DFT results

monoclinic WCaN₃ (C2/m) was studied in an optimally tuned hybrid (PBE-based, with a spin-orbit correction), where its calculated band gap indirectness (E_dir − Eg) from the optimally tuned hybrid equals 0.05 eV.

Within r²SCAN, the (20-1) monoclinic MoTa₁₈Ge₁₁ surface (C2) is found to have a surface energy per unit area of 1.7 J/m².

α-magnesium nitride was studied in HSE, where its calculated smallest direct band-gap energy Eg,dir equals 2.78 eV. Experiment gives it a band gap of 2.8 eV.

Within GGA-PBEsol, the (010) monoclinic FeV₂₃Sc₄Ge₂₄ surface (C2) is found to have a surface energy per unit area of 1.8 J/m².

cubic LaAlO3 (Pm-3m) (ion: H, by: interstitial, directions: 1) was studied in a learned potential (on structures that it relaxed and DFT didn't), where its ML-potential diffusion barrier for interstitial hydrogen along the most favourable path equals 0.303 eV.

La2SbO2 (I4/mmm) was studied in r²SCAN, where its shear modulus G equals 32 GPa and its modulus of elasticity equals 84 GPa.

the (103) triclinic Sr₃AgZr₄As₈O₃₂ surface (P1) was studied in r²SCAN (remark: may be polar), where its surface energy per unit area equals 0.6 J/m².

cubic CaSc₂O₄ (calcium scandate) (Fd-3m) was studied in HSE, where its calculated bandgap equals 5.6 eV.

monoclinic Ba₂Zn₂P₂O₁₁Se (P2₁/c) was studied in r²SCAN, where its K0 equals 54 GPa.

The (015) surface of Mg5ZrPd6 (Immm) was studied in r²SCAN, where its surface energy per unit area equals 1.3 J/m².

cubic Y₂CaO₄ (Fd-3m) was studied in TASK, where its TASK-calculated energy separation between the lowest direct gap and the fundamental gap equals 0.13 eV.

Within derived from HSE06, and from the study of doping limits (r²SCAN+rVV10, against HSE06's band edges), monoclinic SnSc₂Te₄ (C2/m) is found to have an energy difference between the n-type and p-type doping limits of 0.38 eV.